AlBNP (Pmc21), +3% biaxial strain in the (001) plane, other dimensions held by HSE12s -> calculated Eg^dir 1.467 eV
tetragonal LaIrGe (No. 129) by PET-OMat-S (machine-learned potential) -> average volume per atom 22 Å^3/atom
ZnGeO3 (Pmma) by r2SCAN+rVV10 -> E_form -1.7 eV/atom
orthorhombic CsPbBr3, +2.4% uniaxial strain along [100] by hybrid DFT (HSE06) -> calculated bandgap energy 3.8 eV
orthorhombic La2PdIrIn4 (No. 38) by hybrid DFT (HSE06) -> average volume per atom 24 Å^3/atom
SrGaAlTe4 (P4/nbm) by DFT (r2SCAN) -> lowest Γ-point phonon frequency excluding acoustic modes (imaginary reported as negative) 43.02 cm^-1
cubic NaPN2 (No. 227) by DFT-PBEsol -> average volume per atom 13 Å^3/atom; vs experiment: NaPN2 (I-42d): volume 10.78 Å³/atom (diffraction)
hexagonal YAgAs (No. 194), on the lattice of YPdAs by DFT (r2SCAN) -> ab-plane electron-phonon resistivity at 300 K 72.73 uOhm cm, ρc (phonon-limited, 300 K) 51.98 uOhm cm, λ 0.827, conduction-electron mean free path at 300 K 2.431 nm
tetragonal Ga2AlBN4 (No. 111) by DFT (r2SCAN) (remark: without LO-TO splitting) -> highest phonon wavenumber at q = 0 (without LO–TO splitting) 767 cm^-1
Sc3SiO (Pm-3m) by hybrid DFT (HSE06) -> density of states within about 0.4 eV of the Fermi energy 0.723 states/eV per atom, maximum phonon frequency at Γ (simulation cell) 529.6 cm^-1
rhombohedral LuAl3O6 (No. 146) by mBEEF -> average electron effective mass 0.42 m_e
monoclinic W4Nb3Mo (No. 8), +1.5% biaxial strain in the (001) plane by hybrid DFT (HSE06) -> density of states within about 0.2 eV of the Fermi energy 0.424 states/eV per atom, strain energy 8.582 meV atom⁻¹, direction-averaged in-plane stress σip (positive for tension) 5.615 GPa
zinc blende AlN, +2.4% shear strain between [001] and [110] by DFT (r2SCAN) -> lowest Γ-point phonon frequency excluding acoustic modes (imaginary reported as negative) 654.0 cm^-1
tetragonal Na2MoF5 (No. 123) by TASK (remark: not the ground state; doubtful) -> hole conductivity effective mass (directional harmonic mean) 2.512 m_e
alpha-SnS (No. 62) by hybrid DFT (HSE06) -> distance from sulfur to the furthest atom in its first coordination sphere 2.645 Å
tetragonal Ca4Zn (No. 139) by optB88-vdW -> average volume per atom 35 Å^3/atom
rhombohedral MgHgZn2S4 (No. 160), -2.4% biaxial strain in the (0001) plane by hybrid DFT (HSE06) (remark: without LO-TO splitting) -> highest phonon wavenumber at q = 0 (without LO–TO splitting) 395 cm^-1
cubic PtIn2 (No. 225) by DFT-PBEsol -> bulk modulus 110 GPa
rhombohedral Ca2Rh3Cu (No. 166) by PET-OMat-S (machine-learned potential) -> elastic constant C44 40.83 GPa, isotropic Poisson ratio (VRH) 0.310, longitudinal wave velocity of the polycrystalline aggregate 4.893 km s⁻¹, S-wave velocity of the polycrystalline material 2.568 km s⁻¹, elastic Debye temperature θD 328.2 K
Ga4SeSTe4 (P1) by MACE-MPA-0 (machine-learned potential) -> GH 15.32 GPa, VRH Young's modulus 37.89 GPa, maximum phonon frequency at Γ (simulation cell) 341.3 cm^-1, isotropic Poisson ratio (VRH) 0.237, longitudinal wave velocity of the polycrystalline aggregate 3.014 km s⁻¹, S-wave velocity of the polycrystalline material 1.770 km s⁻¹
TaTiRu4Rh2 (P4/mmm) by DFT (LDA) -> average volume per atom 14 Å^3/atom
MgCN2 (R-3m), at 16 GPa by AM05 -> calculated bandgap energy 3.5 eV
monoclinic Cu4SiGeSe6 (No. 8) by DFT (LDA) -> average volume per atom 20 Å^3/atom
Cu2Bi2O2SSe (P4mm), -1.2% uniaxial strain along [001] by rVV10 -> average volume per atom 17 Å^3/atom